Simulation summary

Formula	Space group	Case	Theory	Formation energy [eV per atom]	experiment
barium copper tin sulfide BaCu2SnS4	No. 152	-	r²SCAN	-0.97	-
barium nitride BaN2	No. 139	-	r²SCAN	-0.68	BaN2 (C2/c): formation enthalpy -172 kJ/mol
strontium cerium nitride SrCeN2	No. 129	-	r²SCAN	-1.35	-
manganese molybdenum oxide Mn2Mo3O11	No. 5	-	r²SCAN+U	-1.96	-
rubidium mercury tin telluride Rb2HgSnTe4	No. 121	-	PBE	-0.57	-
SrSiO3	No. 221	spin-unpolarized	PBE	-2.69	SrSiO3 (C2/c): formation enthalpy -1633 kJ/mol (298 K, Kubaschewski's thermochemical tables)
Co2P2O7	No. 12	-	r²SCAN+U	-2.12	-
osmium silicide OsSi2	No. 225	-	PBE	-0.10	OsSi2 (Cmce): formation enthalpy -24.6 kcal/mol (298 K)
RuPS	No. 14	-	r²SCAN+rVV10	-0.71	-
actinium iridium iodide Ac6IrI10	No. 2	-	r²SCAN+rVV10	-1.55	-
spinel MgAl2S4	-	-	PBE	-1.19	-
lithium gadolinium thallium nitride LiGd5Tl2N2	No. 123	-	r²SCAN	-0.97	-
NiTiO3	R3c	-	r²SCAN+rVV10	-2.52	NiTiO3 (R-3): formation enthalpy -1202 kJ/mol (298 K, Kubaschewski's thermochemical tables)
cerium platinum silicide CePt2Si2	No. 129	-	r²SCAN	-1.18	-
hafnium niobium telluride Hf3NbTe2	No. 99	-	r²SCAN+D4	-0.54	-
potassium copper molybdenum fluoride K2CuMoF6	No. 164	-	r²SCAN+U	-2.49	-
sodium calcium vanadium fluoride NaCaVF5	No. 12	-	r²SCAN+U	-3.44	-
lanthanum nickel tin antimonide La4NiSnSb3	No. 71	-	r²SCAN	-1.18	-
Y-Ni-Hg compound Y2Ni2Hg	No. 65	-	r²SCAN	-0.49	-
thallium calcium fluoride TlCaF3	No. 160	-	HSE06	-3.12	-
Ba8Hf3Nb4O24	P-3m1	-	HSE06	-3.19	-
MgV2O3	Immm	-	r²SCAN+U	-2.43	-
titanium molybdenum nitride TiMoN2	No. 194	spin-unpolarized	r²SCAN	-1.12	-
Mn-Ga compound Mn3Ga	No. 221	-	r²SCAN	-0.12	-